{"formula": "Zr2TiN4 (zirconium titanium nitride)", "sg": "P2/m, monoclinic", "case": "(111) facet", "xc": "r2SCAN", "surface energy σ [J/m²]": 0.72}
{"formula": "Li2Mg3W5N10 (lithium magnesium tungsten nitride)", "sg": "Cmcm, orthorhombic", "xc": "r2SCAN", "formation energy per atom [eV atom⁻¹]": -0.98}
{"formula": "KMo4O8", "sg": "I4/m", "xc": "r2SCAN+U+rVV10", "ρ [g/cm^3]": 5.38, "signed distance to the hull of all other phases (positive above) [meV per atom]": 34, "Fermi-level density of states [per eV per atom]": 0.23}
{"formula": "tin(II) phosphite", "sg": "Cc, monoclinic", "xc": "r2SCAN", "average volume per atom [Å³ per atom]": 15.0, "experiment": "volume = 14.62 Å³/atom (295 K, diffraction)"}
{"formula": "O40 Po1 Sr16 W7", "sg": "P1, triclinic", "xc": "r2SCANh", "formation energy per atom [eV atom⁻¹]": -2.83}
{"formula": "Fe-Ni compound Fe5Ni4", "sg": "I4/mmm, tetragonal", "xc": "r2SCAN", "bulk modulus B [GPa]": 192}
{"formula": "Pt3PbSn5", "sg": "Imm2", "xc": "PBEsol", "shear modulus [GPa]": 26, "elastic modulus [GPa]": 71}
{"formula": "As9 Bi7 O24", "sg": "P1, triclinic", "xc": "HSE06", "computed bandgap energy [eV]": 3.91}
{"formula": "Ag2 Cd1 Ge1 Se4", "sg": "Pc, monoclinic", "case": "neutral V_Ge", "xc": "r2SCAN+rVV10", "net magnetic moment of the vacancy supercell relative to the pristine supercell [Bohr magnetons]": 0.00}
{"formula": "HfTe2", "sg": "Fd-3m", "case": "(111) surface", "xc": "r2SCAN+rVV10", "surface energy σ [J/m²]": 0.72}
{"formula": "Dy6Ni16Si7 (dysprosium nickel silicide)", "sg": "Fm-3m, cubic", "xc": "r2SCAN", "shear modulus [GPa]": 38, "elastic modulus [GPa]": 104}
{"formula": "KCrP (potassium chromium phosphide)", "sg": "P4/nmm, tetragonal", "case": "compare: mixture", "xc": "LDA against the same mixture relaxed again", "energy above the competing phase assemblage in the local-density approximation [meV per atom]": -51}
{"formula": "Pt4CuAl", "sg": "C2/m", "xc": "r2SCAN", "formation energy per atom [eV atom⁻¹]": -0.49}
{"formula": "RbBaZrNbO6", "sg": "F-43m", "xc": "r2SCAN", "net magnetic moment μ [μ_B/atom]": 0.00}
{"formula": "PrC12Br2", "sg": "C2/m", "xc": "r2SCAN+rVV10", "remark": "with most of the surface rearranged", "area-weighted mean surface energy from the Wulff construction [J/m²]": 0.36, "area fraction of the dominant facet family in the Wulff shape [%]": 84, "Wulff shape flatness": 14.84, "elongation ratio of the Wulff shape": 1.13, "sphericity of the equilibrium crystal shape": 0.34}
{"formula": "Ca2Sc2O5 (calcium scandium oxide)", "sg": "Pbam, orthorhombic", "xc": "derived from the study of a defect (r2SCAN, against HSE06's band edges), and from the study of self-trapping (r2SCAN, with the carrier's self-interaction removed)", "energy cost of replacing a hole with a proton [eV]": -1.29}